Calculated properties

ordered Sr0.75Ca0.25O [Pm-3m, cubic] was studied in rigid-ion Morse (force field), where its average volume per atom equals 16.2 Å3/atom. VNiSi [Pnma] was studied in MACE-MPA-0 (machine-learned potential), where its average volume per atom equals 12.2 Å3/atom. Within hybrid DFT (HSE06), Sr2InBi5 [I4/mmm, tetragonal] (Fmmm input geometry) is found to have an average volume per atom of 31.5 Å3/atom. TaNbWMo [F-43m, cubic] was studied in DFT (PBEsol), where its average volume per atom equals 16.4 Å3/atom. La4PTe3 [R-3m] was studied in PET-OMat-S (machine-learned potential), where its average volume per atom equals 32.3 Å3/atom. Pu2SOF2 [I222] was studied in SevenNet-l3i5 (machine-learned potential), where its average volume per atom equals 17.0 Å3/atom. Within PET-OMat-S (machine-learned potential), Ti2ZnGa [P4/mmm] (+2.4% biaxial strain in the (001) plane) is found to have an average volume per atom of 15.8 Å3/atom. Experimentally, C22F14 (P21/c) has a volume of 11.07 Å³/atom (173 K, diffraction). C22F14 [P21/c] was studied in r2SCAN+D3(BJ), where its average volume per atom equals 10.7 Å3/atom. Within DFT (r2SCAN), CaCuO2 [Cmmm, orthorhombic] ((010) in-plane biaxial strain of +3%) is found to have an average volume per atom of 12.3 Å3/atom. Within DFT (r2SCAN), CsRbOsO4 [I-4, tetragonal] (I-4-ordered, unlike-pair fraction 100%) is found to have an average volume per atom of 26.8 Å3/atom. Within MACE-MPA-0 (machine-learned potential), Ag3NO4 [P-43m] is found to have an average volume per atom of 13.6 Å3/atom. Within MACE-MPA-0 (machine-learned potential), Ba2Pd6GaAs [R-3m, rhombohedral] (uniaxial strain ε = -1% along [0001]) is found to have an average volume per atom of 22.6 Å3/atom.